Simulation summary

We ran r²SCAN with semicore states on a Zn atom (bonded to 4 O at 1.90 to 2.13 Å) in low-density a-InGaZnO4 (ρ = 5.24 g/cm³) (defect-free, quenched sample 5) (remark: such values missed their lab check; a learned potential made the glass) and found that its QCC C_Q for Zn-67 is -21.7 MHz.
When B on Si's site in Si2ON2 [Cmc21] is calculated with r2SCAN, the closest boron–oxygen distance, charge state 0 is 1.46 Å and the displacement of B from the lattice site in charge state 0 is 0.10 Å.
When Li2AgSn [F-43m] is calculated with r2SCAN, the cell length a is 6.543 Å. Measurements on Li2AgSn (F-43m) find a = 6.552 Å (Li2EX series).
We ran r2SCAN on B on Si's site next to Ti on Si's site in β-Si3N4 [P63/m] (charge -1, Cs symmetry) and found that its average distance between the defect B atom and 3 neighboring N atoms is 1.592 Å and its total spin magnetic moment is 0 μB.
When a near-interface dangling-bond defect on a Si atom bonded to three C atoms, in SiO2 on the polar (0001)/(000-1) surfaces of 4H-SiC (0.8 Å into the 4H-SiC from interface 1, the Si face, (0001), of 4H-SiC against SiO2, total charge 0, reaction: Si-Cl + H2O → Si-OH + HCl) is calculated with HISS (remark: one path at one site in one model; an end point may not be fully relaxed; not checked against measurements), the energy of the reaction's starting structure, taking the isolated uncharged passivated site plus H2O in vacuum as zero is 0.12 eV, the saddle-point energy measured from the neutral passivated site and a gas-phase H2O molecule at infinite separation is 1.86 eV and the product-state energy referenced to the isolated neutral passivated defect and gaseous H2O is -0.19 eV.
We ran LAK + Boltzmann transport with a constant mean free path on Mg2Ga5 [I4/mmm] (r2SCAN structure) (remark: the same calculation in r2SCAN missed its lab check) and found that its 295 K Hall concentration (unsigned, from the mean Hall coefficient) is 2.09 ×10²² cm⁻³ and its 295 K Hall mobility per nm of MFP is 1.51 cm²/(V s).
We ran PBEsol ΔSCF on r²SCAN+rVV10 geometries on a C atom (in C6H7; bonded to H and 2 C, and to Ti of the surface; one of 4 alike) of reacted Pt(MeCp)Me3 (split into C3H9Pt (on Si and Ti) and C6H7 (on Ti)) on bare (001) surface of C54-TiSi2 (coverage 0.64 per nm²) (remark: its lab check passed, but had no case like this; the thin slab distorts; the surface is metastable, as it has a lower form; other products may be lower) and found that its binding energy E_b of the carbon 1s level with respect to the Fermi energy after calibration to one experimental line is 284.49 eV.
We ran HSE06 on gold on the silicon site in α-quartz SiO2 (charge 0, spin 1/2, about C1 symmetry, nucleus: Si with 4 O at 1.60 to 1.65 Å, 1.65 Å from the atom with the most spin) (remark: the isotropic part lacks core polarization) and found that its smallest-magnitude principal value of the ²⁹Si hyperfine tensor is 14.4 MHz, its ²⁹Si hyperfine parameter A_2 (principal values ordered by magnitude) is 15.6 MHz and its silicon-29 hyperfine interaction along the principal axis of strongest coupling is 15.9 MHz.
When a freestanding (101)-oriented nonpolar Pbcn HfO2 thin film with a thickness of 8 cation layers (indexed on a 4.9 × 5.7 × 5.2 Å cell, bare) is calculated with r²SCAN+rVV10 (remark: not checked against measurements), the layer-averaged cation Bader charge (cation layer 1 from the surface, mean of top and bottom) is 2.61 e, the layer-averaged cation Bader charge (cation layer 2 from the surface, mean of top and bottom) is 2.64 e, the layer-averaged cation Bader charge (cation layer 3 from the surface, mean of top and bottom) is 2.65 e and the layer-averaged cation Bader charge (cation layer 4 from the surface, mean of top and bottom) is 2.66 e.
When the etch step F2(g) → F (on a further Si) + F (on a further Si and its neighbour Si), with the surface's Si-Si parted (the first reaction of F2 near the C-Si dimer bond of (*Si)2(*SiF)CF; C in place of the reacting Si atom) on (2×1)-reconstructed Si(100) surface with each dimer atom capped by a single F (1.18 nm² cell) is calculated with r²SCAN+rVV10, the zero-point energy term ΔZPE in the reaction barrier from the adsorbed state is -0.03 eV, the zero-point energy correction to the TS energy with respect to the isolated reactants is 0.00 eV, the ZPE correction to the reactant adsorption energy is 0.03 eV and the ZPE correction to the reaction energy (separated reactants → product) is 0.05 eV.
When Si solute atom at an Ru lattice site, coherent TB on (10-11), in Ru [P63/mmc] is calculated with PBEsol on r²SCAN geometries (remark: not checked against measurements), the segregation energy at the smaller site in the fault plane (negative = bound) is -0.788 eV.
When the reaction Rh(hfac)(CO)2* → Rh(CF3C(O)CC(CF3)O)(CO)2* + H* on Rh(111) (hfac: hexafluoroacetylacetonate) is calculated with optB88-vdW//rev-vdW-DF2 (remark: the same calculation in rev-vdW-DF2 missed its lab check), the activation energy (E_a) relative to the adsorbed reactant state is 1.49 eV and the apparent activation energy relative to the gas-phase reactant is -1.92 eV.
We ran r²SCAN-D4//ωB97X-D3(BJ) on the gas-phase ion-pair formation e⁻ + Sn(SiMe3)Cl3 → Sn(SiMe3)Cl2⁺ + Cl⁻ + e⁻ (remark: not checked against measurements) and found that its thermochemical threshold at 0 K is 7.12 eV.
We ran RPBE//rev-vdW-DF2 on the reaction tmm* → CH2C(CH)CH2* + H* on Mo(111) (tmm: trimethylenemethane) (remark: not checked against measurements) and found that its reaction energy relative to isolated adsorbed species, without coadsorbate interactions is 0.12 eV.
We ran harmonic transition-state theory on rev-vdW-DF2 on the reaction Ni(acac)2* → Ni(acac)* + acac* on Al/Ni-terminated NiAl(110) precovered with 2.4 CH3 per nm² (1.64 nm² cell, acac: acetylacetonate) (remark: this method missed its lab check on clean surfaces' barriers; any barrier to entering the layer is left out; only an estimate, as no saddle converged; may be too fast, as any rise to the separated fragments isn't counted) and found that its base-10 logarithm of the reaction probability per incident gas molecule at 300 °C, if not blocked by the layer is 0.0.
We ran a collision-limit estimate on r²SCAN-D4//PBE0-D3(BJ) on the gas-phase reaction YHCl2 → YCl2 + H (remark: not checked against measurements) and found that its log10(k∞,max/s⁻¹) at 200 °C is -15.7, its log10(k∞,max/s⁻¹) at 300 °C is -10.1 and its log10(k∞,max/s⁻¹) at 400 °C is -6.2.